First-principles data

With DFT-LDA, we obtain for tungsten(III) oxide (R3̄c, rhombohedral) a density of electronic states g(E) within roughly 0.4 eV on either side of the Fermi level of 0.117 states/eV per atom.
Calculations on Cu2ZnHfS4 (I-42m) (+0.8% biaxial strain in the (001) plane) with PBEsol+U yield a total energy per atom referenced to zero strain of 0.552 meV/atom and an average in-plane stress (tensile positive) of 0.634 GPa.
With DFT (PBEsol), we obtain for the zirconium ruthenium silicide ZrRu₃Si₂ (P6/mmm, hexagonal) a formation energy of -0.58 eV per atom.
Calculations on Mg2GaSn (I4/mmm) with WC yield a density of electronic states g(E) within roughly 0.2 eV on either side of the Fermi level of 0.438 states/eV per atom and a mean Fermi velocity ⟨vF⟩ of 11.59 10⁵ m/s.
With r2SCAN meta-GGA, we obtain for the calcium hafnium zirconium antimonide Ca₃HfZr₂Sb₆ (Cm, monoclinic) a calculated density of 5.856 g/cm^3, a mean NN distance of 2.986 Å, a lattice parameter along the a axis of 7.301 Å, a lattice parameter b of 12.64 Å, a c-axis lattice parameter of 7.834 Å and a β angle of the conventional unit cell of 108.1 °.
With MACE-MPA-0 (machine-learned potential), we obtain for Cd₂MgSbClI₂ (Pm, monoclinic) (remark: without LO-TO splitting) a highest phonon wavenumber at q = 0 (without LO–TO splitting) of 239 1/cm.
Calculations on Ti₂W₂GeSi₇ (P4mm, tetragonal) with r2SCAN meta-GGA yield a basal-plane resistivity due to electron-phonon scattering at 300 K of 16.54 uOhm cm, a phonon contribution to the c-axis resistivity at 300 K of 27.88 uOhm cm, a dimensionless electron–phonon coupling λel-ph of 0.366 and an electron mean free path λ (300 K) of 9.750 nm.
With DFT (PBEsol), we obtain for the zirconium iridium antimonide ZrIrSb (F4̄3m, cubic) a C44 of 77.74 GPa, a Hill-averaged Poisson ratio of 0.304, a vL (polycrystal) of 4.941 km s⁻¹, a transverse acoustic velocity vT in polycrystalline form of 2.624 km s⁻¹ and a Debye temperature from elastic constants of 317.7 K. When it is measured, the longitudinal speed of sound is 4.479 km/s (polycrystal, 97% dense, 295 K, ultrasonic measurement), the transverse speed of sound is 2.486 km/s (polycrystal, 97% dense, 295 K, ultrasonic measurement) and the Debye temperature is 297 K (polycrystal, 97% dense, from elastic constants, from ultrasonic sound speeds).
With B3LYP, we obtain for ordered Zn₀.₅Cd₀.₅Te (Pmc2₁, orthorhombic) a calculated Eg^dir of 2.077 eV.
Calculations on LaSb₂O₄Cl (P4/mmm, tetragonal) with LDA (VWN) yield an electron effective mass m* of 0.29 m0.
With mBEEF, we obtain for rock-salt CdS (Fm-3m) (+1.5% uniaxial strain along [001]) a volume of 20.8 Å³/atom. When unstrained CdS (F-43m) is measured, the volume is 24.81 Å³/atom (diffraction).
With r2SCAN meta-GGA, we obtain for V2SiGe (P21) a volume of 13.6 Å³/atom.
Calculations on ZrSi2C3 (Imm2) (-3.6% biaxial strain in the (100) plane) with r2SCAN meta-GGA yield a lowest zone-center optical phonon frequency (negative if imaginary) of 187.2 1/cm.
With HSE06 hybrid DFT, we obtain for niobium diarsenide (C2/m, monoclinic) (+3% biaxial strain in the (100) plane) a calculated bandgap of 0.00 eV. Experimentally, unstrained NbAs2 (C2/m) has a band gap of 0 eV (a metal, no gap).
With HSE06 hybrid DFT, we obtain for zinc germanate (I4̄2m, tetragonal) a calculated Eg^dir of 4.005 eV. Experimentally, Zn2GeO4 (R-3) has a band gap of 4.68 eV.
With DFT (PBEsol), we obtain for HfTiSn2C4 (P3m1) a calculated bandgap of 1.06 eV.